First-principles data

CaCl<sub>2</sub> (calcium chloride), film with its surfaces parallel to the (111) planes, thickness t ≈ 8 Å by PBE => electron affinity 2.4 eV
rock-salt hafnium nitride, (110) face, slab thickness = 9.6 Å by PBEsol => theoretical band gap 0.0 eV; vs experimental value: bulk HfN (Fm-3m): band gap = 0 eV (a metal, no gap)
PbSO<sub>3</sub> (lead sulfite) in P2<sub>1</sub>/m by HSEsol => theoretical band gap 4.2 eV
SrPtGe<sub>3</sub> in I4mm, (100) face, slab thickness = 9.0 Å by PBEsol => surface energy 0.9 J/m2
Fe<sub>7</sub>Pd in Im-3m by WC => theoretical band gap 0.0 eV
BiSbSe<sub>2</sub>Te in R3m by LDA => theoretical smallest direct gap 0.268 eV; vs experimental value: BiSbSe2Te (alloy, R-3m): band gap = 0.26 eV (5 K, onset of infrared transmittance)
SbSeI in P21/c, neutral I-on-Se antisite, 36-atom cell by PBE+D3(BJ) => mean outward shift of the defect site's first shell of neighbours 0.213 Å, largest shift of a host atom 0.217 Å
GeSb<sub>2</sub>Te<sub>4</sub> (GST124) in R3m, atomically thin sheet, layer number N = 1 by r2SCAN => theoretical smallest direct gap 0.659 eV
hcp Ag in P63/mmc, (0001) surface, 16.4 Å film by PBE+D3(BJ) (remark: doubtful: it includes the strain energy of another functional's geometry) => surface energy 1.4 J/m2; vs experimental value: Ag (Fm-3m): mean surface energy = 1.14 J/m²
GaP (gallium phosphide) by PBE => volume 21 Å³/atom; vs experimental value: volume = 20.24 Å³/atom (diffraction)
monoclinic NaOH in P21/m, neutral O vacancy, 24-atom cell, from the pure elements by PBE (remark: doubtful: it includes the strain energy of another functional's geometry) => formation energy 3.5 eV
1T-titanium diselenide, tantalum incorporated on the titanium sublattice, -3.6% (0001) epitaxial strain, dopant fraction 1/9 by optB88-vdW => density of states within about 0.4 eV of the Fermi level 0.373 states/eV per atom
HgZn<sub>7</sub>Te<sub>8</sub> in Pm, boron incorporated on the zinc sublattice (site 7 of 7), 14.3% B-doped by PBEsol => lattice constant a 7.280 Å, lattice constant b 4.411 Å, lattice constant c 14.05 Å, mean distance from the doped site to its 4 nearest neighbours 2.398 Å, change in volume per atom -3.766 %
ThBi<sub>2</sub> in P4/nmm by PBEsol => volume 31 Å³/atom; vs experimental value: volume = 31.27 Å³/atom (diffraction)
InGaSSe in P3m1, sheet, 4 layers by PBE+D3(BJ) (remark: doubtful) => ionization energy 5.0 eV
Mg<sub>3</sub>Bi in Pm-3m, cadmium incorporated on the bismuth sublattice, 25% Cd-doped by r²SCAN+D3(BJ) => density of states within about 0.4 eV of the Fermi level 0.371 states/eV per atom
MoWSe<sub>4</sub> in P-3m1, antimony incorporated on the selenium sublattice (site 2 of 4), sublattice concentration 1/24 by PBE+D3(BJ) => substitution energy 2.2 eV
As<sub>4</sub>P<sub>3</sub>I<sub>3</sub> in Cm, atomically thin sheet, layer number N = 1 by PBE+D4 (remark: doubtful) => ionization energy 5.2 eV
Ge3Sn2SiN8 in Pm by PBEsol => mean electronic relative permittivity 5.671
ZnSiN<sub>2</sub> (zinc silicon nitride) in R3m, neutral nitrogen vacancy defect (next to 1 Si), 28-atom simulation cell, with respect to the elemental phases by vdW-DF (remark: doubtful: it includes the strain energy of another functional's geometry) => formation energy 1.5 eV
IrCo<sub>2</sub>Ag in Pmmm by PBEsol => volume 13 Å³/atom
MnZnOTe in P3m1, (11-20) face, slab thickness = 7.8 Å by LDA+U => electron affinity 4.0 eV
Ga<sub>2</sub>NP in P3m1, (11-20) face, slab thickness = 7.0 Å by PBEsol => electron affinity 4.2 eV
Pb<sub>5</sub>Sn<sub>3</sub>Se<sub>8</sub> in P2/m, neutral selenium vacancy defect (site 3 of 5), 32-atom host supercell by PBE => largest spin moment on one atom 0.000 μB